Calculated properties

CoAl3 in Cmcm was studied in r2SCAN, where its density of states within about 0.2 eV of the Fermi energy equals 0.423 states/eV per atom. Zr6PtCu in Pm-3 was studied in PBEsol, where its B0 equals 125 GPa. Na2SnTeO6 in R3 (ε = +2% along [0001], all other strain components zero) was studied in r2SCAN, where its frequency of the lowest Γ-point optical mode (negative values denote imaginary frequencies) equals 142.3 cm⁻¹, its mean electronic dielectric constant ε∞ equals 3.066, its directionally averaged long-wavelength refractive index equals 1.751 and its ne − no equals -0.198. Within PBEsol, SrW2O6 in C2/m is found to have a B0 of 110 GPa. WCo2Ni in P4/mmm was studied in AM05, where its frequency of the lowest Γ-point optical mode (negative values denote imaginary frequencies) equals 149.9 cm⁻¹. HfMoSi in P-62m was studied in HISS, where its cell volume per atom equals 16.3 Å3/atom. InPd in P63/mmc (same cell size and shape as InCu) was studied in r2SCAN, where its density of states within about 0.2 eV of the Fermi energy equals 0.337 states/eV per atom and its ⟨vF⟩ equals 9.570 10⁵ m/s. Within LDA, ZnAg in I41/amd is found to have a cell volume per atom of 14.6 Å3/atom. In experiments on ZnAg (Pm-3m), the volume is 15.72 Å³/atom (diffraction). KHg2InSe4 in I222 (+3% [100]/[010] shear strain) was studied in HSE06, where its calculated smallest direct gap equals 2.392 eV. TiHf2S2Se4 in C2 was studied in BEEF-vdW, where its cell volume per atom equals 25.4 Å3/atom. Ba2SbAsO7 in Imma was studied in r2SCAN, where its hole effective mass (harmonic mean over directions) equals 1.439 m_e and its highest Γ-point phonon frequency of the simulation cell equals 759.2 cm⁻¹. HfMnAuRh in F-43m (on the lattice of HfMnRuRh) was studied in PBEsol, where its frequency of the lowest Γ-point optical mode (negative values denote imaginary frequencies) equals 114.7 cm⁻¹.